Simulation summary

Calculations on one V atom replacing one Si atom at the (0001)-plane stacking fault SF(4,1) in SiC in P63mc, #186 (charge state +1 in 4H, measured from its bulk cubic site on whichever side of the polar fault is lower in energy, Zhdanov numbers listed towards the Si-terminated face) with PBEsol on rescaled r²SCAN geometries (VASP) (remark: not checked against measurements; uncertain by about 0.005 eV from the potential step across the fault) yield an E_site at d = 0.3 Å from the fault center (cation-face side, cubic layer) of 0.060 eV, a relative energy of the site in a cubic-stacked layer 2.2 Å from the fault centre towards the anion-terminated face of 0.015 eV and a relative energy of the site in a cubic-stacked layer 4.7 Å from the fault centre towards the anion-terminated face of 0.001 eV.
Calculations on the gas-phase conversion of SiCl4 to SiCl3NHNH2 via protonolysis by N2H4 with release of HCl with ωB97M-V//ωB97X-D3(BJ) yield an Eckart tunnelling factor κ at 100 °C for the highest TS of 1, an Eckart tunnelling factor κ at 200 °C for the highest TS of 1, an Eckart tunnelling factor κ at 300 °C for the highest TS of 1 and an Eckart tunnelling factor κ at 400 °C for the highest TS of 1.
Calculations on a free-standing (111) film of 5 cation layers cut from polar orthorhombic (Pca21) HfO2 (polar axis c, with 2 × (O replaced by 2 F) on each face per 45 Å² cell) with r²SCAN+rVV10 (remark: not checked against measurements) yield a bulk energy of the parent phase with respect to monoclinic P21/c bulk of 44.8 meV per cation.
In the lab, Hf2Ga (I4/mcm) shows a = 6.69, c = 5.294 Å (diffraction). Calculations on Hf2Ga in I4/mcm with r²SCAN yield an a-axis lattice constant of 6.681 angstrom and a lattice parameter c of 5.266 angstrom.
With HISS, we obtain for Cl_i in a-Ga2O3 (site where it relaxes to chloride at q = -1, with Cl–Ga bonds of 2.38 and 2.54 Å, Fermi level at the CBM, referenced to ½Cl2) (remark: a learned potential made the glass; not checked against measurements; one site in one model) a formation energy at charge -1 of -1.78 eV.
Calculations on the gas-phase dissociative ionization e⁻ + GeCl3(OCH2CF3) → GeCl3 + OCH2CF3⁺ (rearranged) + 2 e⁻ with B2GP-PLYP-D3(BJ)//ωB97X-D3(BJ) (remark: not checked against measurements) yield a thermochemical threshold E_th(0 K) of 11.53 eV.
Calculations on the gas-phase reaction NbI5 → NbI4 + I with a collision-limit estimate on CCSD(T)//PBE0-D3(BJ) with Lindemann falloff (remark: not checked against measurements) yield a log k upper limit (base 10, k in s⁻¹) at 300 °C and 100 Pa N2 of 2.9.
Calculations on an O vacancy near the interface of monoclinic HfO2(001) on amorphous SiO2 (6.0 Å into the amorphous SiO2 from interface 1, total charge 0, reaction: Si-Si + a free H atom → Si• + H-Si, or a bridge of H) with r²SCAN+rVV10 + transition-state theory with a kT/h prefactor (remark: one path at one site in one model; not checked against measurements) yield a base-10 logarithm of the reverse rate constant (s⁻¹) including zero-point energy at 125 °C of 6.0 and a base-10 logarithm of the reverse rate constant (s⁻¹) including zero-point energy at 400 °C of 9.1.
With transition-state theory on HSE06-D3(BJ)//r²SCAN+rVV10, we obtain for the reaction [C6H6N]* + Mo(MeCp)(CO)2(NO) → [C6H6N]Mo(MeCp)(CO)(NO)* + CO (Mo(MeCp)(CO)2(NO) = dicarbonyl(methylcyclopentadienyl)(nitrosyl)molybdenum) at a full inhibitor layer of aniline (bound by aniline + OH* → C6H6N* + H2O; 4.5 per nm²), less one molecule per cell, on non-crystalline Al2O3 with 7.2 surface OH groups per square nanometer (1.11 nm² supercell, gas pressure 10 Pa) (remark: not checked against measurements; an unconfirmed saddle; one patch of a glass that a learned potential made; the slab has a lower form; with estimated vibrations) an Arrhenius activation energy of the reaction from the adsorbed state at 250 °C of 2.22 eV, a log10(k/s⁻¹) from the adsorbed state at 250 °C of -10.0, a lg(k_rev/s⁻¹), T = 250 °C of 1.1 and a log10 γ (γ = reaction probability per collision) at 250 °C of -22.5.
Calculations on an O atom (bonded to 2 In and 1 Zn; 3.90 Å from the defect) at an O vacancy (charge 0; the missing O was bonded to 2 In and 1 Ga; nearest metals In at 1.7 Å, Ga at 1.7 Å, In at 1.8 Å, Zn at 3.4 Å and In at 3.8 Å) in a-InGaZnO4 (low density, 4.75 g/cc) with r²SCAN (remark: such values missed their lab check; a learned potential made the glass; the sign means little, as η is near 1) yield a ¹⁷O C_Q of -3.33 MHz and an asymmetry parameter η of the electric field gradient tensor of 0.92.
Calculations on (ethylcyclopentadienyl)(pyrrolyl)ruthenium adsorbed on clean cobalt (0001) surface (A = 0.84 nm² per cell) with transition-state theory on optB88-vdW//r²SCAN+rVV10 (remark: not checked against measurements; crowded by its periodic images; the adsorbed molecule has a nearly broken bond) yield an Arrhenius activation energy of molecular desorption at 250 °C of 2.75 eV, a log10 of the rate constant for non-dissociative desorption in s⁻¹ at 150 °C of -15.0, a log10 of the rate constant for non-dissociative desorption in s⁻¹ at 250 °C of -8.8, a log10 of the rate constant for non-dissociative desorption in s⁻¹ at 350 °C of -4.5 and a log10 of the rate constant for non-dissociative desorption in s⁻¹ at 450 °C of -1.5.
Calculations on the band of the Si-O stretch of OH bonded to Hf and Si (mixed with the motion of the slab's own bonds; one mode per cell) at the reacting site before the step O-HfCl3* + NH3 → O-HfCl2(NH2)* + HCl (earlier: HfCl4 binds at O-H and loses Cl as HCl) on OH-terminated α-cristobalite SiO2(101) with 4.9 single Si-OH groups per nm² (in-plane cell area of 1.6 nm²) with r²SCAN+rVV10 (remark: not checked against measurements; less sure, as it couples to atoms that were held) yield a per-cell infrared absorption intensity for light polarized normal to the surface of 48 km/mol.